DFT-LDA gives Al$_3$CuRu$_2$ (Cmmm) a volume of 12.8 Å³/atom. DFT (r2SCAN) predicts that ordered Cs$_{0.25}$K$_{0.75}$Cl (Cmmm) ((010)-plane biaxial strain: +4.5%) has a volume of 36.9 Å³/atom. PET-MAD-S 1.6 (machine-learned potential) gives CsRbMg2Sb2 (P4mm) a volume of 35.2 Å³/atom. hybrid DFT (HSE06) gives Na$_3$Cl$_2$Br (P$\bar{3}$m1) a volume of 23.9 Å³/atom. hybrid DFT (HSE06) gives Al$_2$CaO$_4$ (P2$_1$/m) ((001)-plane biaxial strain: -1.6%) a volume of 10.1 Å³/atom. As measured, unstrained Al2CaO4 (P21/c) has a volume of 12.76 Å³/atom (diffraction). optB88-vdW predicts that InAgRh$_2$ (P4/mmm) has a volume of 16.4 Å³/atom. hybrid DFT (HSE06) predicts that Au2InGaTe4 (I-4) (at 8 GPa) has a volume of 28.1 Å³/atom. hybrid DFT (HSE06) gives Pd4Au (Immm) a volume of 15.5 Å³/atom.